First-principles data

trigonal YV2O6 (P-31m); PBEsol+SOC; net magnetization 0.11 μ_B/atom
orthorhombic cadmium titanium oxide (Pnma), [001] axis strained uniaxially by -1.6%; PET-OMAD-S (machine-learned potential); E_strained − E_unstrained 1.971 meV per atom; uniaxial stress (+ tensile, − compressive) -3.611 GPa
monoclinic Sc2HfNiCu2Al3 (Cm); r²SCAN; formation energy from the elements -0.55 eV atom⁻¹
cubic tellurium (Pm-3m); PBEsol; K0 58 GPa [experiment: Te (P3121): bulk modulus = 23 GPa (298 K)]
tetragonal TiFe4Al8 (I4/mmm), under 5 GPa pressure; MVS (remark: doubtful); mean density of states in a window of roughly ±0.4 eV centred on EF 0.487 states/eV per atom; spin polarization around the Fermi energy -30.61 %; largest local spin magnetic moment μ_spin 2.131 Bohr magnetons
MgCd3Te4 (I-42m), +1.5% biaxial strain in the (110) plane; HSE06; lattice strain perpendicular to the (110) planes -1.276 %
tetragonal PtTi4Al5 (P4/m); r²SCAN-L; atomic volume 15.7 Å³ per atom
HgN3 (P21/c), at 1 GPa; HSE06+D3; unit cell dimension a 3.625 Å; length of lattice vector b 12.46 Å; length of lattice vector c 6.221 Å; ρ 6.129 g/cm3; average nearest-neighbor distance 1.416 Å; shortest center-to-vertex distance in the Hg coordination polyhedron 2.172 Å [experiment: HgN3 (P21/c): a = 3.579 Å (diffraction, on the paper's own axes)]